compound  space group  case  experimental value  method  remark  result
cobalt magnesium vanadium oxide (CoMgV4O8)  F-43m  on the lattice of CoMgCr4O8  -  PBEsol  -  mean density of states in a window of roughly ±0.4 eV centred on EF 0.636 states/eV per atom; electron spin polarization in an energy window around EF -10.04 %; maximum local spin moment 2.215 μB
cobalt iridium nickel arsenide (Co2IrNiAs2)  P-62m  -1% biaxial strain in the (0001) plane  -  MACE-MPA-0 (machine-learned potential)  -  strain-induced change in total energy 1.996 meV per atom; average in-plane normal stress (+ tensile, − compressive) -2.469 GPa
mercury zinc telluride (HgZnTe2)  P3m1  on the lattice of CdZnTe2  -  PET-OMAD-S (machine-learned potential)  without LO-TO splitting  highest phonon wavenumber at q = 0 (without LO–TO splitting) 174 1/cm
thiogallate-type cadmium thioaluminate  -  -  volume 22.82 Å³/atom (diffraction)  PET-MAD-S 1.6+D3(BJ) (machine-learned potential)  -  volume 22 Å³/atom
RhCo  P-3m1  -1% uniaxial strain along [11-20]  -  PBE  -  ⟨ε⊥⟩ 0.273 %
lead germanide (PbGe4)  I-4m2  +2.4% biaxial strain in the (001) plane  -  optB88-vdW  -  strain-induced change in total energy 6.838 meV per atom; average in-plane normal stress (+ tensile, − compressive) 1.470 GPa
V-Ga-Pb compound V6GaPb  Pm-3  -  -  PET-OMat-S (machine-learned potential)  without LO-TO splitting  highest phonon wavenumber at q = 0 (without LO–TO splitting) 231 1/cm
GaAl2BN4  Pm  at 6 GPa  -  r2SCAN  -  volume 9 Å³/atom
Ag-Zn-In compound Ag6ZnIn  P4/mmm  -2.4% uniaxial strain along [100]  -  PBE  -  calculated band-gap energy 0.0 eV
Mg3FeSi2O8  Pmc21  +2% biaxial strain in the (001) plane  -  r2SCAN  -  calculated band-gap energy 1.1 eV
zirconium tungsten selenide (ZrWSe4)  Pc  -  -  r2SCAN  -  calculated band-gap energy 0.0 eV
manganese iron antimonide (Mn3FeSb4)  P2/m  -  -  PBE  -  net magnetization 1.4 μB/atom
yttrium scandium indium nitride (Y2ScInN4)  R3m  -  -  PET-OMat-S (machine-learned potential)  without LO-TO splitting  highest phonon wavenumber at q = 0 (without LO–TO splitting) 577 1/cm
silicon-III  -  +2% biaxial strain in the (001) plane, other dimensions held  unstrained Si (Ia-3): band gap 0.03 eV (far-infrared transmission)  LDA  -  calculated band-gap energy 0.0 eV
indium gallium selenide (In5Ga3Se8)  P3m1  +2.4% shear strain between [0001] and [1-100]  -  LDA  -  strain-induced change in total energy 0.439 meV per atom; σ_shear 0.211 GPa
W-Rh compound WRh3  P63/mmc  +2% biaxial strain in the (0001) plane, other dimensions held  -  PBE  -  ⟨dNN⟩ 2.718 Å; shortest W–neighbor distance in the first coordination shell 2.718 Å; longest W bond length in the first coordination shell 2.807 Å
Sc2Ge2Te5  P-3m1  +2% uniaxial strain along [1-100]  -  LDA  -  calculated lowest direct bandgap 0.659 eV
Cs2CdSeSO6  R3m  at 4.5 GPa  -  PBEsol  -  volume 16 Å³/atom
PtRhAl4  P4/mmm  +4.5% uniaxial strain along [100], other dimensions held  -  RPBE  -  mean density of states in a window of roughly ±0.2 eV centred on EF 0.429 states/eV per atom
antifluorite Na2S  Fm-3m  -1.6% biaxial strain in the (001) plane  -  GW (G0W0@PBE)  -  calculated band-gap energy 4.2 eV
hafnium tungsten titanium carbide (HfWTi3C5)  R3m  +3% uniaxial strain along [0001], other dimensions held  -  PBE  -  mean density of states in a window of roughly ±0.2 eV centred on EF 0.213 states/eV per atom
tungsten molybdenum sulfide (WMoS4)  P-6m2  +2% uniaxial strain along [11-20]  unstrained WMoS4 (alloy, P63/mmc): band gap 1.4 eV (photoluminescence at ambient conditions)  PBE0  -  calculated band-gap energy 2.0 eV
gallium indium oxide (GaIn3O6)  R3  -  -  WC  doubtful  mh* (harmonic average over directions) 1.642 m_0
SnSi2Ge3  Cm  Cm order  -  r2SCAN  doubtful  CBM effective mass 0.09 m_0
InAlPAs  R3m  -  -  MACE-MPA-0 (machine-learned potential)  without LO-TO splitting  highest phonon wavenumber at q = 0 (without LO–TO splitting) 361 1/cm
barium strontium zirconium oxide (Ba2SrZr3O9)  Cmmm  -  -  PBEsol  -  CBM effective mass 0.48 m_0
indium gallium aluminum nitride (In3GaAl2N6)  P3m1  +2.4% biaxial strain in the (11-20) plane  -  vdW-DF-C09  -  mh* (harmonic average over directions) 0.219 m_0
W-Ru compound WRu2  Fd-3m  on the lattice of TaRu2  -  PBE  -  mean density of states in a window of roughly ±0.2 eV centred on EF 1.396 states/eV per atom
tantalum niobium carbide (Ta2Nb2C3)  I4/mmm  -  -  LDA  -  mean density of states in a window of roughly ±0.2 eV centred on EF 0.393 states/eV per atom
arsenic telluride (As2Te3)  -  two-dimensional crystal, +2.4% biaxial strain in its plane  -  r2SCAN  -  calculated lowest direct bandgap 0.746 eV
calcium magnesium sulfide (CaMgS2)  Fd-3m  -  -  PBEsol  -  formation energy from the elements -1.8 eV/atom
Mo2MnB2  P4/mbm  -  -  MACE-MPA-0 (machine-learned potential)  not the ground state  formation energy from the elements -0.5 eV/atom